Calculated properties

Task: estimate the PBE+U result for VRbCs$_{2}$O$_{3}$ (space group P2$_{1}$/c, #14).
Answer: maximum spin magnetic moment on a single atom 1.790 μB

Q: What does DFT-PBE give for C15b Ni$_{5}$Hf (uniaxial strain ∥ [110]: -1.5%)?
A: The mass per unit volume is 10.60 g/cc, the mean distance to the closest neighbouring atom is 2.465 angstrom, the minimum first-shell coordination distance d$_{min}$ of Ni is 2.309 angstrom, the longest Ni bond length in the first coordination shell is 2.902 angstrom and the mean strain normal to the load axis is 0.447 %.

Q: What does DFT-PBE give for ordered Hg$_{0.5}$Zn$_{0.5}$S (space group R3m, #160)?
A: The formation energy per atom is -0.43 eV per atom.

Task: estimate the DFT-PBEsol result for CuZnCeO$_{4}$ (space group I4mm, #107).
Answer: calculated energy band gap 0.00 eV

Task: estimate the DFT-PBE result for TeSe (space group P1, #1) (P1 ordering, 67% unlike pairs) (remark: doubtful: it includes the strain energy of another functional's geometry).
Answer: energy per atom referenced to the C2-ordered phase with 100% unlike pairs 6.048 meV/atom

Q: What does rVV10 give for AuAlSn2O6 (space group Pmm2) (at 5 GPa) (remark: doubtful)?
A: The DOS within ~0.2 eV of E$_{F}$ is 0.171 states/eV per atom.

Q: What does DFT (LDA) give for SnPb2Si3Ge6 (space group P31m)?
A: The calculated energy band gap is 0.00 eV.

Task: estimate the SevenNet-l3i5 (machine-learned potential) result for GaReBe$_{4}$ (space group F$\bar{4}$3m, #216) (ε = +3% along [111], all other strain components zero).
Answer: E(ε) − E(0) 1.573 meV/atom and axial stress under uniaxial loading (tensile positive) 3.260 GPa

Q: What does DFT-PBE give for InAlAsSb (space group P3m1)?
A: The formation energy per atom is -0.18 eV per atom.

Task: estimate the DFT-PBEsol result for Ru$_{2}$WTi (space group P4/mmm, #123).
Answer: DOS within ~0.2 eV of E$_{F}$ 0.719 states/eV per atom and mean magnitude of the group velocity on the Fermi surface 4.434 10⁵ m/s

Task: estimate the hybrid DFT (HSE06) result for B$_{5}$P$_{3}$As$_{2}$ (space group R3m, #160) (uniaxial strain ∥ [0001]: -1.5%).
Answer: calculated energy band gap 1.79 eV

Q: What does DFT-PBEsol give for TlScS$_{2}$ (space group P6$_{3}$/mmc, #194) (biaxially strained by +2% in the (10$\bar{1}$0) plane, cell otherwise fixed)?
A: The lowest optical phonon frequency at Γ (imaginary shown as negative) is 30.28 1/cm, the ε$_{∞}$ (isotropic average) is 9.087 and the mean long-wavelength refractive index is 3.014.

Task: estimate the DFT-PBEsol result for GaScO$_{3}$ (space group I4/mcm, #140).
Answer: formation energy per atom -2.49 eV per atom

Task: estimate the DFT-PBEsol result for nickel orthotellurate (space group R3, #146) (ε$_{biax}$ = +2% in the (0001) plane).
Answer: mean atomic volume 10.4 Å3/atom
When unstrained Ni3TeO6 (R3) is measured, the volume is 10.34 Å³/atom (diffraction).

Task: estimate the DFT (r2SCAN) result for cubic double perovskite Sr2MnWO6 (space group Fm-3m).
Answer: mean atomic volume 13.0 Å3/atom
In the lab, Sr2MnWO6 (P21/c) shows a volume of 12.92 Å³/atom (diffraction).

Task: estimate the DFT (LDA) result for ordered SnS$_{0.75}$Se$_{1.25}$ (space group P3m1, #156) (remark: doubtful: it includes the strain energy of another functional's geometry).
Answer: formation energy per atom -0.18 eV per atom

Q: What does DFT-PBE give for VMnAlC (space group P3m1) (P3m1 order with 17% unlike pairs)?
A: The mass per unit volume is 5.181 g/cc, the mean distance to the closest neighbouring atom is 2.158 angstrom, the lattice constant a is 2.897 angstrom and the length of lattice vector c is 25.55 angstrom.

Q: What does PET-OMat-S (machine-learned potential) give for ZnFe$_{5}$O$_{8}$ (space group F$\bar{4}$3m, #216) (uniaxial strain ∥ [110]: +1.2%)?
A: The mean atomic volume is 11.3 Å3/atom.

Task: estimate the DFT (r2SCAN) result for Nb$_{2}$MoHf$_{2}$N$_{5}$ (space group I4mm, #107).
Answer: DOS within ~0.2 eV of E$_{F}$ 0.380 states/eV per atom

Task: estimate the WC result for Al$_{8}$CuRuIr$_{2}$ (space group Cmmm, #65).
Answer: calculated energy band gap 0.00 eV

Task: estimate the DFT (r2SCAN) result for Ga$_{3}$PSb$_{2}$ (space group Imm2, #44) (biaxially strained by -3.6% in the (010) plane, cell otherwise fixed) (remark: without LO-TO splitting).
Answer: top zone-centre optical mode 380 1/cm

Q: What does PET-OMat-S (machine-learned potential) give for a freestanding sheet of Ga$_{2}$In$_{2}$SSe$_{3}$ (biaxially strained in plane by +2.4%)?
A: The E(ε) − E(0) is 8.538 meV/atom and the mean in-plane 2D stress (positive = tensile) is 1.630 N/m.

Q: What does DFT-PBE give for Ge$_{5}$Si$_{7}$ (space group Cm, #8) (biaxially strained by +1% in the (001) plane, cell otherwise fixed)?
A: The calculated energy band gap is 0.55 eV.

Q: What does PBE+U give for Mn$_{2}$Sr$_{2}$O$_{5}$ (space group Pbam, #55) (biaxially strained by +1.5% in the (010) plane, cell otherwise fixed) (remark: not the ground state)?
A: The maximum spin magnetic moment on a single atom is 3.833 μB.
In the lab, Mn2Sr2O5 (Pbam) shows an ordered moment of 3.44 μB (for Mn, at 20 K, by neutron diffraction, on a powder).